Calculations on Rb2BaCd2Se4 in No. 12 with MGGAC yield a theoretical Eg (direct) of 2.399 eV.
Calculations on YScCu2O4 in No. 164 (-3.6% (0001) biaxial strain) with HSE06+BSE yield a refractive index at 589 nm including excitonic effects of 2.403.
With MACE-MPA-0 (machine-learned potential), we obtain for ZrCo5 in P6/mmm a Debye temperature from elastic wave velocities of 432.2 K.
With DFT-r2SCAN, we obtain for Cd2HgZn2Te5 in No. 160 (R3m configuration, 20% heteroatomic pairs) a mean atomic volume of 32.6 Å3/atom.
Calculations on Pb5SiO8 in P-1 with r2SCAN+rVV10 yield an E_f of -1.58 eV atom⁻¹.
With r2SCAN+rVV10, we obtain for TiMoS2Te2 in No. 187 (remark: doubtful: it includes the strain energy of another functional's geometry) an E_f of -0.84 eV atom⁻¹.
With DFT-PBEsol, we obtain for V2WO8 in No. 35 a harmonic mean of the directional hole effective masses of 1.857 m0.
Calculations on NbF5 in No. 85 (at 1.5 gigapascals) with rev-vdW-DF2 yield a mean atomic volume of 13.0 Å3/atom. In the lab, NbF5 (C2/m) at ambient pressure shows a volume of 14.72 Å³/atom (diffraction).
Calculations on Sc3Pd2Al3Ga in P-6 with DFT-HSE06 yield an E_f of -0.91 eV atom⁻¹.
Calculations on InGaTeS5 in No. 1 with DFT-HSE06 yield a theoretical Eg (direct) of 2.837 eV and a harmonic mean of the directional hole effective masses of 0.788 m0.
With DFT-HSE06, we obtain for MAX-phase V2GaC ([1-100] axis strained uniaxially by -1%) an average DOS within approximately ±0.2 eV of the Fermi level of 0.434 states/eV per atom.
Calculations on Co3Cu2Pd2Ni in No. 115 with DFT-PBEsol yield a mean atomic volume of 11.8 Å3/atom.
With DFT-r2SCAN, we obtain for Sc2CoGa in P4/mmm (remark: without LO-TO splitting) a highest-frequency Γ mode without LO–TO splitting of 266 cm^-1.
With DFT-PBEsol, we obtain for Sr2P2O2Se3 in No. 12 an E_f of -1.51 eV atom⁻¹.
Calculations on ordered Ga0.5Al0.5Sb in No. 186 with rev-vdW-DF2 (remark: doubtful) yield an average DOS within approximately ±0.2 eV of the Fermi level of 0.370 states/eV per atom.
Calculations on LaBi2O4Cl in No. 123 (+0.5% (001) biaxial strain) with DFT-r2SCAN yield a harmonic mean of the directional hole effective masses of 1.072 m0, a median optical excitation energy of 6.655 eV, an elastic strain energy of 0.488 meV per atom and an average in-plane stress (tensile positive) of 1.073 GPa.
Calculations on ErAgTe2 in No. 113 with DFT-HSE06 yield a mean atomic volume of 29.5 Å3/atom.
Calculations on Mg2TiCd in No. 123 with SG4 yield a lowest q = 0 optical phonon frequency ν_opt (minus sign if imaginary) of 144.6 cm^-1.
Calculations on TiRu2Ga in Fm-3m (on the lattice of TiCo2Ga) with GAM yield a B0 of 357 GPa.
With rVV10, we obtain for C10H24P2O4 in C2/m an E_f of -0.34 eV atom⁻¹.
Calculations on Nb2CoCu in I4/mmm (+3% uniaxial strain along [110], other dimensions held) with r2SCAN+rVV10 yield an average DOS within approximately ±0.2 eV of the Fermi level of 0.900 states/eV per atom, an elastic strain energy of 12.91 meV per atom and an applied uniaxial stress (σ > 0 for tension) of 9.218 GPa.
Calculations on Pb3CdSe2Te2 in No. 166 (-1.5% (11-20) biaxial strain) with PET-MAD-S 1.6 (machine-learned potential) yield a mean atomic volume of 30.0 Å3/atom.
Calculations on ZnO in No. 156 with PET-MAD-S 1.6 (machine-learned potential) yield a mean atomic volume of 11.8 Å3/atom. In the lab, ZnO (P63mc) shows a volume of 11.80 Å³/atom (diffraction).
Calculations on SbPTe in No. 129 with DFT-r2SCAN (remark: doubtful) yield an average DOS within approximately ±0.2 eV of the Fermi level of 0.533 states/eV per atom.